orthorhombic Al6Pt5 in Immm, No. 71
functional: TM
volume: 14.9 Å³/atom

monoclinic CdSe3Te2Zn4 in Cm, No. 8, +1.6% isotropic strain within the (001) plane
functional: PBEsol
volume: 25.9 Å³/atom

BaLuCuS2Se in Cmcm
functional: r²SCAN
volume: 23.8 Å³/atom

orthorhombic PbSeSnTe in Pmm2, No. 25, uniaxial [100] strain of -1.5%
functional: PET-OMAD-S (machine-learned potential)
volume: 30.1 Å³/atom

orthorhombic Ba2Se3Sr2Te in Pmmm, No. 47, -2% isotropic strain within the (001) plane
functional: PBEsol
volume: 33.6 Å³/atom

rhombohedral SSeW in R3m, No. 160
functional: PET-MAD-S 1.6+D3(BJ) (machine-learned potential)
volume: 19.1 Å³/atom

monoclinic HfN6Sc5 in C2/m, No. 12
functional: r²SCAN
volume: 11.4 Å³/atom

cubic perovskite F3NiTl in Pm-3m, No. 221
functional: r²SCAN
volume: 13.6 Å³/atom

cubic AlMnMo2 in F-43m, No. 216
functional: PET-OMat-S (machine-learned potential)
remark: not the ground state
volume: 14.6 Å³/atom

trigonal NbSe7TeW3 in P3m1, No. 156, uniaxial [1-100] strain of -1.5%
functional: r2SCAN+D3(BJ)
volume: 21.3 Å³/atom

Ag2Te3 in R-3m
functional: rVV10
volume: 27.1 Å³/atom

h-BN, -1.5% isotropic strain within the (0001) plane
functional: rev-vdW-DF2
volume: 8.6 Å³/atom
expt.: unstrained BN (P63/mmc): volume 9.04 Å³/atom (diffraction)